DFT results

formula	space group	method	result	experimental value
defect chalcopyrite Al2HgSe4	-	r²SCAN+rVV10 with independent particles and HSE06's gap, at long wavelengths	long-wave birefringence by independent particles 0.056; long-wave refractive index by independent particles 2.52	-
Ca2ZnSi2O7	P-421m	r²SCAN	density-of-states mass of the electrons 0.48 mₑ; electron mass in the lightest direction 0.46 mₑ; electron mass in the heaviest direction 0.55 mₑ; electrons' distance to the next band at their edge 1.71 eV; density-of-states mass of the holes 4.00 mₑ; hole mass in the lightest direction 2.10 mₑ	-
TlCs2SbI6	R-3	HSE06	calculated band gap 1.53 eV	-
RuNa2ONCl5	Pmn21	r²SCAN+rVV10	volume 21.6 Å³ per atom	-
ZrV2H3	R-3m	r²SCAN	density 5.73 g/cm³; energy above competing phases 57 meV/atom; cohesive energy 4.03 eV/atom; states at Fermi level 0.38 per eV per atom	-
RhThSi	P63/mmc	r²SCAN	volume 20.7 Å³ per atom	-
GeSi3O8	C2	r²SCAN	net moment 0.00 μB per atom	-
ε-TiH2	-	r²SCAN, at 300 K with vibrations	volume at 300 K with vibrations by r2SCAN 7.34 Å³ per atom	volume = 7.25 Å³/atom (diffraction)
Ca3C3O	P4/mmm	r²SCAN	energy of formation -1.04 eV per atom	-
InFeLi2O4	Pmm2	r²SCAN	net moment 0.00 μB per atom	-
cotunnite-type PbBr2	Pnma	r²SCAN+rVV10, averaged at 300 K	mean hole mass 1.01 mₑ	-
TaO2I	Imm2	r²SCAN+rVV10	volume 19.9 Å³ per atom	-
PbNiTh	F-43m	r²SCAN	energy of formation -0.57 eV per atom	-
Pd9SrSb2P3	P63/mmc	r²SCAN	highest zone-centre line's slope with pressure 5.96 cm⁻¹ per GPa; highest zone-centre line's Grüneisen parameter 1.73; highest Raman-active line's slope with pressure 5.96 cm⁻¹ per GPa; least Grüneisen parameter of a zone-centre line above 50 cm⁻¹ 0.87; bulk modulus under hydrostatic pressure 124 GPa; highest vibration at Γ, without the longitudinal shift 427 cm⁻¹	-
BeLiNaF4	R-3	r²SCAN	energy of formation -3.27 eV per atom	-
SrPt2B	P6222	r²SCAN	calculated band gap 0.00 eV	-
CoF3	C2/c	r²SCAN+U	density 4.01 g/cm³	CoF3 (hexagonal, R-3c): density = 3.88 g/cm³
In2ZnSe4	I-4	optB86b-vdW	net moment 0.00 μB per atom	-
L12 TiCo3	Pm-3m	r²SCAN	spin polarisation of the current -53 %; lowest plasma frequency of any direction 4.67 eV; highest plasma frequency of any direction 4.67 eV; resistivity times mean free path 9.0 10⁻¹⁶ Ω m²; resistivity times mean free path, along the best axis 9.0 10⁻¹⁶ Ω m²; resistivity times mean free path, along the worst axis 9.0 10⁻¹⁶ Ω m²	-
Sr3NaSbO6	R-3c	r²SCAN, of the electrons alone, at long wavelengths	refractive index 1.839; birefringence 0.031	-
ThAsBr	Pnma	r²SCAN	calculated band gap 2.00 eV	-
Ti3Sb	Pm-3n	anisotropic Eliashberg theory in PBEsol	superconducting temperature by anisotropic Eliashberg theory 19.5 K	superconducting temperature = 5.8 K (A15, highest reported, composition may deviate from 3:1)
NbTiCN	R3m	anisotropic Eliashberg theory in PBEsol	superconducting temperature by anisotropic Eliashberg theory 5.8 K	-
YLiCs2Cl6	P-3m1	r²SCAN, of the electrons alone, at long wavelengths	birefringence 0.021; refractive index 1.663	YLiCs2Cl6 (Fm-3m): refractive index = 1.81 (at 305 nm)